W2GeSi3 (space group No. 123) / LDA / V/N: 14 Å³/atom
Li4NCl (space group No. 166), -0.5% biaxial strain in the (0001) plane / LDA (remark: doubtful) / hole effective mass (harmonic mean over directions): 0.975 mₑ
Al4P3As (space group No. 38) / r2SCAN / lowest q = 0 optical phonon frequency ν_opt (minus sign if imaginary): 93.16 cm^-1 / mean phonon thermal conductivity κph at a temperature of 300 K: 59.23 W m-1 K-1 / mean phonon thermal conductivity κph at room temperature, excluding phonon-isotope scattering: 59.23 W m-1 K-1
Na2Li2Ca4SbAsP2 (space group No. 6) / r2SCAN / CBM effective mass: 0.48 mₑ
Rb3NaCuI5 (space group No. 44) / MACE-MPA-0 (machine-learned potential) (remark: doubtful: the cell and its end members may not have kept one structure) / mixing enthalpy with respect to Immm Rb3Na2I5 and Immm Rb3Cu2I5: 20.89 meV/atom
TiMoGeC3 (space group No. 156), -0.8% biaxial strain in the (0001) plane / r2SCAN / V/N: 13 Å³/atom
InFeF6 (space group No. 2) / r²SCAN+rVV10 / V/N: 13 Å³/atom
Be2Cd2SeS3 (space group No. 6) / PBEsol / lowest q = 0 optical phonon frequency ν_opt (minus sign if imaginary): 49.16 cm^-1 / average high-frequency dielectric constant: 6.183 / static refractive index n(0) averaged over directions: 2.486
Ca2AlBiO6 (space group No. 87), on the lattice of Sr2AlBiO6 / r²SCAN0 / computed energy gap: 3.6 eV
SrBiO3 (space group R3) / AM05 / average high-frequency dielectric constant: 4.855 / static refractive index n(0) averaged over directions: 2.203 / extraordinary minus ordinary refractive index: -0.005
Fr2AuCl5 (space group No. 123) / PBEsol / DOS within ~0.2 eV of EF: 0.439 states/eV per atom / shear modulus (VRH average): 6.92 GPa / isotropic Young's modulus in the Voigt–Reuss–Hill (VRH) scheme: 17.44 GPa / C11: 22.26 GPa / C12: 2.94 GPa / C13: 7.57 GPa
Y4Zr4PbSb3 (space group No. 107) / PET-MAD-S 1.6 (machine-learned potential) / bulk modulus: 69 GPa
ScPt2In (space group No. 194) / HSE06 (remark: doubtful: it includes the strain energy of another functional's geometry) / ΔEf: -1.1 eV/atom
AgGaSe2 (space group No. 115) / PET-OMAD-S (machine-learned potential) / V/N: 24 Å³/atom [experiment: AgGaSe2 (I-42d): volume = 24.26 Å³/atom (diffraction)]
ZnZrRuRh (space group No. 216) / r2SCAN / DOS within ~0.2 eV of EF: 0.650 states/eV per atom / average Fermi velocity: 4.498 10⁵ m/s / unscreened plasma energy averaged over polarisation directions: 5.136 eV / ρ0λ averaged over transport directions: 9.678 10⁻¹⁶ Ω m²
BaAuP (space group No. 194) / vdW-DF3-opt2 / DOS within ~0.2 eV of EF: 0.092 states/eV per atom
YPdSi2 (space group No. 166), on the lattice of YPdGe2 / r2SCAN / phonon-limited basal-plane resistivity at room temperature: 30.09 micro-ohm cm / phonon resistivity ρph parallel to c at room temperature: 34.59 micro-ohm cm / EPC constant λ: 0.661 / 300 K electron mean free path: 5.965 nm
MgCdSSe (space group No. 160), -2.25% biaxial strain in the (0001) plane / r2SCAN / lattice parameter along the a axis: 4.071 Å / unit cell dimension c: 20.90 Å / density: 4.115 g cm⁻³ / mean nearest-neighbor separation: 2.508 Å / shortest S–X distance (X in the first shell): 2.466 Å / maximum first-shell bond length around sulfur: 2.536 Å
cubic Cs2AgBiCl6, -2.4% biaxial strain in the (001) plane / r²SCAN+D3(BJ)-ATM / energy relative to the unstrained structure: 7.055 meV/atom / average in-plane normal stress (+ tensile, − compressive): -1.633 GPa
BPO4 (space group No. 216) / PBEsol / computed smallest direct gap: 6.104 eV
RbK3Na4S4 (space group No. 107) / AM05 (remark: doubtful) / hole effective mass (harmonic mean over directions): 1.517 mₑ
Cu3AsS4 (space group No. 215), +2.4% biaxial strain in the (001) plane / PET-OMAD-S (machine-learned potential) (remark: without LO-TO splitting) / highest-frequency Γ mode without LO–TO splitting: 315 cm^-1
Ca2FeO2F2 (space group No. 139) / HSE03 / total magnetic moment per atom: 0.6 μ_B/atom
Z-phase TaCrN / PBEsol / ΔEf: -0.9 eV/atom
CdAl2GeN4 (space group I-42m) / PET-OMat-S (machine-learned potential) / ΔEf: -0.7 eV/atom
stannite-type Cu2CdSnSe4, -3.6% biaxial strain in the (100) plane / r2SCAN (remark: without LO-TO splitting) / highest-frequency Γ mode without LO–TO splitting: 235 cm^-1
In2Al4Se3S3 (space group No. 8) / HSE06+D3(BJ) / shear modulus (VRH average): 17.10 GPa / isotropic Young's modulus in the Voigt–Reuss–Hill (VRH) scheme: 43.47 GPa / maximum zone-centre phonon frequency ω_max of the modelled cell: 475.5 cm^-1 / mixing enthalpy with respect to C2/m InAl2S3 and C2/m InAl2Se3: -5.558 meV/atom / isotropic Poisson ratio (VRH): 0.271
Fe7Ga (space group No. 139), -1.5% biaxial strain in the (110) plane / PBEsol / DOS within ~0.2 eV of EF: 1.068 states/eV per atom / spin polarisation of the electronic states near the Fermi level: 0.24 % / largest atomic spin magnetic moment: 2.315 μ_B / energy relative to the unstrained structure: 3.162 meV/atom / average in-plane normal stress (+ tensile, − compressive): -2.866 GPa
LaCu4 (space group No. 139) / HSE12 / V/N: 17 Å³/atom [experiment: LaCu4 (I-4m2): volume = 16.92 Å³/atom (diffraction)]
Ru2AlSn (space group P4/mmm) / LDA / DOS within ~0.4 eV of EF: 0.523 states/eV per atom
Li6InSn (space group No. 187), on the lattice of Mg6InSn / r2SCAN / phonon-limited basal-plane resistivity at room temperature: 65.55 micro-ohm cm / phonon resistivity ρph parallel to c at room temperature: 46.23 micro-ohm cm / EPC constant λ: 0.988 / 300 K electron mean free path: 3.301 nm
BaHf2As2 (space group No. 139) / r2SCAN / bulk resistivity at room temperature: 41 micro-ohm cm